DFT results

Crystal	Symmetry	Case	Theory	Remark	Result	experiment
2H-Au	-	uniaxial strain ∥ [11-20]: -1%	PBEsol	without LO-TO splitting	maximum zone-center phonon frequency (no LO-TO splitting) 145 cm-1	-
MgO	Fm-3m	uniaxial strain ∥ [111]: +0.5%	PBEsol	-	energy relative to the unstrained structure 0.229 meV per atom; uniaxial normal stress (compression negative) 1.656 GPa	-
fergusonite YNbO4	C2/c	-	HSE06	-	calculated band gap 5.2 eV	band gap 4.4 eV (transmittance)
Ti4Cr	I4/m	(001) biaxial strain, ε = +1.5%	HSE06	-	calculated band gap 0.0 eV	-
ZnInSn	P4/nmm	on the lattice of ZnInGa	PBEsol	without LO-TO splitting	maximum zone-center phonon frequency (no LO-TO splitting) 220 cm-1	-
In3Al3Sb2As4	P3m1	-3% biaxial strain in (11-20), no Poisson relaxation	MACE-MPA-0 (machine-learned potential)	without LO-TO splitting	maximum zone-center phonon frequency (no LO-TO splitting) 369 cm-1	-
Y2Fe2CSi2	C2/m	-	LDA	-	volume 15 Å^3/atom	-
MgBe2ZnS4	P-42m	+2% biaxial strain in the (001) plane	PBEsol	-	volume 18 Å^3/atom	-